In experiments on unstrained YSi2 (P6/mmm), the volume is 17.71 Å³/atom (diffraction).
Task: estimate the DFT (r2SCAN) result for tetragonal yttrium disilicide (-1.5% biaxial strain parallel to (110)).
Answer: atomic volume 18.8 Å^3/atom

Task: estimate the SCAN+rVV10 result for ordered CsRb0.5K0.5S (P-4m2).
Answer: atomic volume 40.3 Å^3/atom